r²SCAN predicts that PuBa2LiO6 [Fm-3m] has a computed minimum vertical gap between the valence and conduction bands of 2.08 eV. r²SCAN predicts that NaTbO2 [C2/m] (remark: 4f levels left out) has a computed minimum vertical gap between the valence and conduction bands of 4.88 eV. HSE06 gives HgRbF3 [P4/mmm] a computed minimum vertical gap between the valence and conduction bands of 5.17 eV. HSE06 predicts that SrCaCoH5 [Imm2] has a computed minimum vertical gap between the valence and conduction bands of 1.36 eV. HSE06 gives ZnNa2H4 [Fddd] a computed minimum vertical gap between the valence and conduction bands of 5.01 eV. HSE06 predicts that Ti2O7S [F222] has a computed minimum vertical gap between the valence and conduction bands of 5.17 eV, a mass density of 2.23 g/cm³ and an energy relative to competing phases of 15 meV/atom. HSE06 predicts that FeCaO2 [I4_1/amd] has a computed minimum vertical gap between the valence and conduction bands of 3.17 eV and a mass density of 4.44 g/cm³. r²SCAN predicts that Sc3Zn6Li5S13 [P3m1] has a computed minimum vertical gap between the valence and conduction bands of 2.43 eV. r2SCAN+U gives LiMnFe2O4 [P-1] a computed minimum vertical gap between the valence and conduction bands of 0.64 eV. HSE06 predicts that CoCuRb2Cl6 [I4/mmm] has a computed minimum vertical gap between the valence and conduction bands of 2.29 eV. r2SCAN+U predicts that CoLiPO4 [P2_1] has a computed minimum vertical gap between the valence and conduction bands of 3.76 eV. When CoLiPO4 (Pnma) is measured, the optical gap is 4.6 eV (powder, main absorption edge in diffuse reflectance). HSE06 predicts that PaBiRa2O6 [R-3] has a computed minimum vertical gap between the valence and conduction bands of 4.08 eV. r²SCAN gives CrK3Te3 [P6_3/mcm] a computed minimum vertical gap between the valence and conduction bands of 0.65 eV. r2SCANh gives MgS [F-43m] a computed minimum vertical gap between the valence and conduction bands of 4.73 eV and a mass density of 2.07 g/cm³. When MgS (cubic, Fm-3m) is measured, the density is 2.68 g/cm³ (theoretical density). HSE06 predicts that CaSm2BeO5 [Pmc21] (remark: 4f levels left out) has a computed minimum vertical gap between the valence and conduction bands of 5.67 eV. r2SCAN+U predicts that MoCrF7 [C2/c] has a computed minimum vertical gap between the valence and conduction bands of 1.78 eV. HSE06 gives SrCaO4 [I-42d] a computed minimum vertical gap between the valence and conduction bands of 5.28 eV, a mass density of 3.83 g/cm³ and an energy relative to competing phases of 42 meV/atom. HSE06 predicts that As2S3 [P63cm] has a computed minimum vertical gap between the valence and conduction bands of 2.32 eV. As measured, As2S3 (phase not stated) has a smallest direct gap of 2.8 eV (single crystal, absorption). HSE06 gives MnFeSe2 [P-3m1] a computed minimum vertical gap between the valence and conduction bands of 2.12 eV. HSE06 gives PdTl2F6 [P-3m1] a computed minimum vertical gap between the valence and conduction bands of 3.13 eV. r2SCAN+U predicts that CrFe4ZnO8 [I-4m2] has a computed minimum vertical gap between the valence and conduction bands of 0.11 eV. HSE06 predicts that TaBa2TlO6 [I4/m] has a computed minimum vertical gap between the valence and conduction bands of 3.97 eV. HSE06 predicts that SrSO4 [I-42m] has a computed minimum vertical gap between the valence and conduction bands of 8.18 eV and a mass density of 3.51 g/cm³. In experiments on SrSO4 (phase not stated), the density is 3.96 g/cm³ (orthorhombic). r²SCAN gives KSr2ScSe4 [Cmmm] a computed minimum vertical gap between the valence and conduction bands of 2.03 eV.